Computed values

## tetragonal FeCo3Ni3 (I4mm, tetragonal)
HSE results
density of states within about 0.2 eV of the Fermi energy: 0.393 states/eV per atom
spin polarization near EF: -52.79 %
largest on-site spin moment: 3.223 μ_B

## fct CoPt, -2.25% isotropic strain within the (001) plane
PBEsol+SOC results
density of states within about 0.2 eV of the Fermi energy: 1.043 states/eV per atom
largest on-site spin moment: 1.748 μ_B
maximum on-site orbital magnetic moment (absolute value): 0.088 μ_B
measured: CoPt (P4/mmm): ordered moment = 1.7 μB (for Co, on a powder)

## ε-Fe2N-type tungsten hemicarbide, -2% isotropic strain within the (11-20) plane
GGA-PBEsol results
density of states within about 0.2 eV of the Fermi energy: 0.548 states/eV per atom
E_strained − E_unstrained: 20.92 meV per atom
average in-plane stress (tensile positive): -13.47 GPa

## cubic TiAu3 (Pm-3m, cubic)
mBEEF results
density of states within about 0.2 eV of the Fermi energy: 0.776 states/eV per atom
mean Fermi velocity ⟨vF⟩: 3.917 10⁵ m/s
spin polarization near EF: 39.36 %
largest on-site spin moment: 1.380 μ_B

## hexagonal Hf6CuTeSe (P-6, hexagonal)
GGA-PBEsol results
density of states within about 0.2 eV of the Fermi energy: 0.501 states/eV per atom

## CuGePSe (R3m)
GGA-PBEsol results
density of states within about 0.2 eV of the Fermi energy: 0.182 states/eV per atom
mean Fermi velocity ⟨vF⟩: 4.126 10⁵ m/s

## nickel (Ni), +0.5% isotropic strain within the (110) plane
r²SCAN results
density of states within about 0.2 eV of the Fermi energy: 1.417 states/eV per atom
mean Fermi velocity ⟨vF⟩: 3.220 10⁵ m/s
spin polarization near EF: -80.56 %
largest on-site spin moment: 0.760 μ_B
measured: unstrained Ni (Fm-3m): ordered moment = 0.6 μB (for Ni, reduced to saturation at 0 K)

## tetragonal HfTiNbPb (P4mm, tetragonal)
HSE12 results
density of states within about 0.2 eV of the Fermi energy: 0.394 states/eV per atom
mean Fermi velocity ⟨vF⟩: 5.749 10⁵ m/s
Voigt–Reuss–Hill shear modulus: 59.10 GPa
isotropic Young's modulus in the Voigt–Reuss–Hill (VRH) scheme: 153.8 GPa
single-crystal elastic constant C11: 190.7 GPa
single-crystal elastic constant C12: 113.0 GPa

## orthorhombic Hf3GeO (Cmcm, orthorhombic), uniaxial [100] strain of +1.2%
r²SCAN results
density of states within about 0.2 eV of the Fermi energy: 0.281 states/eV per atom
E_strained − E_unstrained: 1.243 meV per atom
axial stress under uniaxial loading (tensile positive): 2.108 GPa

## rhombohedral V6NO (R-3, rhombohedral)
r²SCAN results
density of states within about 0.2 eV of the Fermi energy: 0.795 states/eV per atom

## orthorhombic Mg4RhAu (Cmmm, orthorhombic)
GGA-PBEsol results
density of states within about 0.2 eV of the Fermi energy: 0.402 states/eV per atom

## trigonal TaHf2S4Se2 (P3m1, trigonal)
r2SCAN+D3(BJ) results
density of states within about 0.2 eV of the Fermi energy: 0.343 states/eV per atom